| Formula | Space group | Method | Remark | Result | experiment |
|---|---|---|---|---|---|
| TiGe2(111) [Fddd]/GdNbO4(110) [C2/c] interface, lattice match 2 | - | r2SCAN+rVV10 | this method failed a lab check: work of separation | work of interfacial separation 0.686 J m⁻² | - |
| GaS(0001) [P6_3/mmc]/ZnO(10-10) [P6_3mc] | - | r2SCAN+rVV10 with HSE06 band edges | - | VBO (GaS relative to ZnO) 0.667 eV; CBO (GaS relative to ZnO) 0.423 eV | - |
| Fd-3m ZnRh2O4(110) on Pm-3m BaSnO3(110), fit 2 | - | r2SCAN+rVV10 with HSE06 band edges | - | VBO (ZnRh2O4 relative to BaSnO3) 1.53 eV; CBO (ZnRh2O4 relative to BaSnO3) 1.88 eV | - |
| zinc-blende InP | F-43m | r2SCAN+rVV10 | - | E_f -0.35 eV atom⁻¹ | formation enthalpy = -70.2 kJ/mol, or -0.364 eV per atom (give or take 0.023, from red phosphorus, at 298 K, by solution calorimetry in liquid tin) |
| Au(110) [Fm-3m]/Ba2ZnSb2(010) [Ibam] interface, lattice match 2 | - | r2SCAN+rVV10 | - | shortest film–substrate distance 2.69 Å; dipole-induced potential shift at the interface 2.28 eV | - |
| vertical PtTeS/MoxW1−xSe2 (x = 0.75) heterostructure of monolayers | - | HSE06 with r2SCAN's spin-orbit shift | - | computed band gap E_g of Mo0.75W0.25Se2 1.78 eV; computed band gap E_g of PtTeS 1.23 eV | - |
| Fm-3m HoAs(100) on Pa-3 ZnSe2(100) | - | r2SCAN+rVV10 | - | shortest film–substrate distance 2.40 Å; dipole-induced potential shift at the interface -0.769 eV | - |
| 1L WS2/PdTe2 interface | - | r2SCAN+rVV10 with HSE06 band edges | this method failed a lab check: a barrier's change between two contacts, against spectra | Φ_Bn 0.961 eV; Φ_Bp 1.11 eV | - |
| Pnnm NiSb2(010) on F-43m AlP(100), fit 2 | - | r2SCAN+rVV10 with HSE06 band edges | this method failed a lab check: a barrier's change between two metals on one substrate | Φ_Bn 0.816 eV; Φ_Bp 1.45 eV | - |
| Fm-3m KI(110) on F-43m LiAlGe(110) | - | r2SCAN+rVV10 with HSE06 band edges | - | VBO (KI relative to LiAlGe) -2.78 eV; CBO (KI relative to LiAlGe) 1.60 eV | - |
| hexagonal Lu3Pd2In3 | P-62m, No. 189 | r²SCAN | - | computed bandgap energy 0.00 eV | - |
| Ag(111) [Fm-3m]/Ag3AsS4(010) [Pmn2_1] interface | - | r2SCAN+rVV10 | - | shortest film–substrate distance 2.47 Å; dipole-induced potential shift at the interface -0.605 eV | - |